Simulation summary

Formula	Space group	lab value	Method	Remark	Volume per atom [Å^3/atom]
orthorhombic NiCoMg4	C222	-	EAM (force field)	doubtful: it relaxed to a cell whose proportions differ from the given one's by over 8%	19.2
monoclinic GaAlN2	Cm	-	PET-OMAD-S (machine-learned potential)	-	10.9
monoclinic MoTi2HfN2	C2	-	GGA-PBEsol	-	12.9
trigonal ZnHgSe2	P3m1	-	Stillinger-Weber (force field)	-	25.3
MoGeSi	I4mm	-	GGA-PBE	-	14.5
tetragonal FeCl2	P42/mnm	FeCl2 (R-3m): volume 21.91 Å³/atom (diffraction)	DFT-LDA	not the ground state	18.8
rhombohedral HfZnO3	R3c	-	r²SCAN	-	11.5
rhombohedral AlGaSb2	R3m	-	DFT-LDA	-	28.1
monoclinic Ge2BiSbTe5	Cm	-	r²SCAN	-	32.9
zabuyelite (Li2CO3)	-	volume 9.73 Å³/atom (diffraction)	MACE-MPA-0 (machine-learned potential)	-	10.2
monoclinic Be2CaP2	C2/m	-	PBE+D3	-	15.6
cubic Te3Se5	Pm-3m	-	PBE+D3	-	26.1
α-SnO	P4/nmm	volume 18.13 Å³/atom (296 K, diffraction)	PBE+D3(BJ)	-	17.5
trigonal Ga3InAs2Sb2	P3m1	-	GGA-PBE	-	28.4
monoclinic GeSi2N4	P21/m	-	DFT-LDA	-	11.0
triclinic SnAlY2Si2	P-1	-	GGA-PBEsol	-	20.5
rhombohedral AlBSb2	R3m	-	GGA-PBEsol	-	23.4
monoclinic Cd6Te3SSe2	Cm	-	PBE+D3(BJ)	-	31.3
monoclinic SnGe4Se2Te3	Cm	-	GGA-PBEsol	-	25.2
tetragonal CuFe	P4/mmm	-	PET-OMat-S (machine-learned potential)	-	11.8
pyrite-type IrS2	-	IrS2 (Pnma): volume 16.54 Å³/atom (diffraction)	PET-MAD-S 1.6 (machine-learned potential)	-	15.6
ScYN2	C2	-	PET-OMat-S+D3(BJ) (machine-learned potential)	-	12.8
PtPdGeSi	Pmc21	-	GGA-PBE	-	16.0
monoclinic SnGe2STe2	Cm	-	GGA-PBE	-	27.7
monoclinic W3Ti	C2/m	-	PET-OMAD-S (machine-learned potential)	-	15.6
ZrTiO4	Pmma	-	SevenNet-l3i5+D3(BJ) (machine-learned potential)	-	13.1
InGaNAs	P3m1	-	GGA-PBE	-	19.7
orthorhombic PtNiCoSi6	Imm2	-	GGA-PBEsol	-	13.7
rhombohedral HfGe2N4	R3m	-	GGA-PBEsol	-	11.2
monoclinic Nb6C5	-	volume 12.00 Å³/atom (diffraction)	GGA-PBE	-	12.2
monoclinic SnWTeSe3	C2/m	-	GGA-PBEsol	-	27.2
cubic SrBa3S4	Pm-3m	-	PET-OMAD-S (machine-learned potential)	-	30.7